Calculated properties

Ge5Si10C (P3m1) (+2% biaxial strain in the (0001) plane, other dimensions held) was studied in r²SCAN (remark: doubtful), where its energy relative to the unstrained cell equals 11.10 meV/atom.
Within PBEsol, Cs2K4I5Br (Amm2, No. 38) (applied [001]–[010] shear of +3.6%) is found to have a hole mass (harmonic mean over directions) of 1.063 m_e, an energy relative to the unstrained cell of 0.527 meV/atom and a shear stress of 0.103 GPa.
Within PET-OMAD-S+D3(BJ) (machine-learned potential), Rb2CdSnTe4 (I-42m, No. 121) is found to have an elastic constant C44 of 15.03 GPa, a Poisson's ratio (Hill average) of 0.239, a longitudinal speed of sound in a polycrystal of 2.785 km/s, a transverse speed of sound in a polycrystal of 1.631 km/s and an elastic Debye temperature of 169.3 K.
As measured, C5FeO5 (C2/c) at ambient pressure has a volume of 16.01 Å³/atom (diffraction). Within PET-MAD-S 1.6+D3(BJ) (machine-learned potential), C5FeO5 (C2/c, No. 15) (under 2 GPa pressure) is found to have a volume of 13.2 Å³ per atom.
Within MACE-MPA-0 (machine-learned potential), BaSr2CdSb2O (I4mm) (remark: without LO-TO splitting) is found to have a highest zone-center phonon of 241 cm⁻¹.
Within HSE06, Na2ScSbSe4 (P2/m, No. 10) (remark: doubtful) is found to have a hole mass (harmonic mean over directions) of 0.342 m_e.
Within B3LYP, Na2Sb2TeSe3 (P1) is found to have a theoretical smallest direct gap of 1.851 eV.
Within r²SCAN, AgCu2PTe4 (I-42m, No. 121) is found to have a volume of 27.0 Å³ per atom.
Na2MnF6 (P-31m, No. 162) was studied in PBEsol (remark: doubtful), where its hole mass (harmonic mean over directions) equals 6.623 m_e.
SrBr2 (P63/mmc) was studied in vdW-DF3-opt2, where its theoretical band gap equals 2.59 eV.
Ca2TaTiO6 (R3, No. 146) was studied in MACE-MPA-0 (machine-learned potential), where its volume equals 12.2 Å³ per atom.
BiAs2InSe2Te4 (Pm, No. 6) ((001)-plane biaxial strain: -1.5%) was studied in rev-vdW-DF2, where its volume equals 28.6 Å³ per atom.
C8H5ClN4 (P-1, No. 2) (under 3 GPa pressure) was studied in r2SCAN+D3(BJ), where its electron effective mass equals 1.29 electron masses.
Co2AlSi2 (P-3m1, No. 164) was studied in PBEsol, where its bulk modulus equals 193 GPa.
Within HSE06, Pb3Cl4Br2 (P-3m1, No. 164) is found to have a theoretical band gap of 3.85 eV.
Ca2VO4 (Pbam, No. 55) (spin-restricted) was studied in PBEsol, where its volume equals 11.6 Å³ per atom.